Calculations on AgI (F-43m) (on the r2SCAN+rVV10 structure) with r²SCAN+rVV10 with independent particles and r²SCAN+rVV10's gap (remark: at long wavelengths) yield a refractive index of 2.25 and a birefringence of 0.000. Measurements on it find a refractive index of 2.22 (sphalerite, at 589 nm). Measurements on AgI (iodyrite, P63mc) find a size of the birefringence of 0.01 (single crystal, at 589 nm). With r²SCAN+rVV10 with independent particles and G0W0's gap, at long wavelengths, we obtain for rocksalt RbBr (Fm-3m, No. 225) (on the r2SCAN+rVV10 structure) a refractive index of 1.53 and a birefringence of 0.000. As measured, it has a refractive index of 1.553 (powder, at 589 nm, grain immersion in white light). Calculations on CaFeSi2O6 (C2/c) with PBE+D3 (remark: of the electrons alone, at long wavelengths) yield a refractive index of 3.87 and a birefringence of 4.22. Experimentally, it has a refractive index of 1.73 (hedenbergite (clinopyroxene), at 589 nm, anisotropic crystal) and a size of the birefringence of 0.025 (hedenbergite, single crystal, at 589 nm, natural mineral, gamma minus alpha). Calculations on RbCoF3 (Pm-3m, No. 221) with revPBE (remark: of the electrons alone, at long wavelengths) yield a refractive index of 1.71 and a birefringence of 0.000. Measurements on it find a refractive index of 1.511 (at 589 nm). With PBE, we obtain for zincblende ZnS (remark: of the electrons alone, at long wavelengths) a refractive index of 2.44 and a birefringence of 0.000. As measured, it has a refractive index of 2.26 (infrared ATR material). As measured, ZnS (wurtzite, P63mc) has a size of the birefringence of 0.004 (single crystal, at 1400 nm). Calculations on olivine LiMgPO4 with PBE+D3 (remark: of the electrons alone, at long wavelengths) yield a refractive index of 1.65 and a birefringence of 0.0217. With r²SCAN with independent particles and G0W0's gap, at long wavelengths, we obtain for perovskite KMgF3 (Pm-3m, No. 221) (on the r2SCAN structure) a refractive index of 1.37 and a birefringence of 0.000. As measured, it has a refractive index of 1.404 (at 632.8 nm). With B3LYP, we obtain for Si (remark: of the electrons alone, at long wavelengths) a refractive index of 3.30 and a birefringence of 0.000. In experiments on it, the refractive index is 3.42 (mid-infrared). Calculations on Bi2O2Se (I4/mmm, No. 139) (on the r2SCAN structure) with r²SCAN with independent particles and HSE06's gap, at long wavelengths yield a refractive index of 3.19 and a birefringence of 0.327. Calculations on KCl (on the r2SCAN+rVV10 structure) with r²SCAN+rVV10 with independent particles and G0W0's gap, at 589 nm yield a refractive index of 1.49 and a birefringence of 0.000. As measured, KCl (Fm-3m) has a refractive index of 1.49 (at 1064 nm). Calculations on Y3Fe5O12 (Ia-3d) with HSEsol (remark: of the electrons alone, at long wavelengths) yield a refractive index of 2.16 and a birefringence of 0.000. In the lab, Y3Fe5O12 (Ia-3d) shows a refractive index of 2.22 (single crystal, at 1153 nm). With RPBE, we obtain for Ca2Mg5Si8O22(OH)2 (C2/m) (remark: of the electrons alone, at long wavelengths) a refractive index of 1.64 and a birefringence of 0.0400. Experiment gives Ca2Mg5Si8O22(OH)2 (C2/m) a refractive index of 1.616 (tremolite, single crystal, at 589 nm, single listed index) and a size of the birefringence of 0.028 (tremolite, single crystal, at 589 nm, maximum birefringence). With BLYP, we obtain for YVO4 (I4_1/amd, No. 141) (remark: of the electrons alone, at long wavelengths) a refractive index of 2.03 and a birefringence of 0.209. Measurements on YVO4 (I41/amd) find a refractive index of 2.1 (tetragonal, single crystal, average index) and a size of the birefringence of 0.2225 (single crystal, at 633 nm, 298 K). Calculations on CaTa2O6 (Pnma, No. 62) with r²SCAN+D3 (remark: of the electrons alone, at long wavelengths) yield a refractive index of 2.14 and a birefringence of 0.181. Calculations on ZrO2 (P42/nmc) with B3LYP (remark: of the electrons alone, at long wavelengths) yield a refractive index of 2.18 and a birefringence of 0.129. In the lab, ZrO2 (baddeleyite, P21/c) shows a size of the birefringence of 0.07 (single crystal, at 589 nm). In the lab, ZrO2 (tetragonal, P42/nmc) shows a refractive index of 2.05 (film, visible region, approximate). Calculations on h-YInO3 with r²SCAN (remark: of the electrons alone, at long wavelengths) yield a refractive index of 2.01 and a birefringence of 0.0284. Calculations on monazite SmPO4 with HSEsol (remark: of the electrons alone, at long wavelengths) yield a refractive index of 1.79 and a birefringence of 0.0626. Calculations on wurtzite BeO with r²SCAN+D3 (remark: of the electrons alone, at long wavelengths) yield a refractive index of 1.72 and a birefringence of 0.0160. In the lab, it shows a refractive index of 1.724 (at 589 nm) and a size of the birefringence of 0.015 (bromellite, at 589 nm). Calculations on cristobalite-like BPO4 with BLYP (remark: of the electrons alone, at long wavelengths) yield a refractive index of 1.60 and a birefringence of 0.00448. Experimentally, it has a refractive index of 1.597 (high-cristobalite type, at 589 nm, mean index) and a size of the birefringence of 0.0052 (at 1014 nm). With r²SCANh, we obtain for beryl (Be3Al2Si6O18) (remark: of the electrons alone, at long wavelengths) a refractive index of 1.54 and a birefringence of 0.00159. Experimentally, it has a refractive index of 1.58 (beryl, single crystal, at 589 nm) and a size of the birefringence of 0.006 (beryl, aquamarine and emerald). With HSE06+D3, we obtain for spinel ZnGa2O4 (Fd-3m, No. 227) (remark: of the electrons alone, at long wavelengths) a refractive index of 1.90 and a birefringence of 0.000. Measurements on it find a refractive index of 1.948 (spinel, single crystal, at 600 nm, ellipsometry). Calculations on MgTe2O5 (Pbcn) with HSEsol (remark: of the electrons alone, at long wavelengths) yield a refractive index of 2.00 and a birefringence of 0.126. Calculations on chalcopyrite ZnGeP2 with r²SCAN (remark: of the electrons alone, at long wavelengths) yield a refractive index of 3.25 and a birefringence of 0.0400. In experiments on it, the refractive index is 3.09 (chalcopyrite) and the size of the birefringence is 0.04 (at 10600 nm). Calculations on NiWO4 (P2/c, No. 13) with PBEsol+U (remark: of the electrons alone, at long wavelengths, on the crystal relaxed again in that, with a U of 6.2 eV on Ni and 6.2 eV on W) yield a refractive index of 2.33 and a birefringence of 0.145.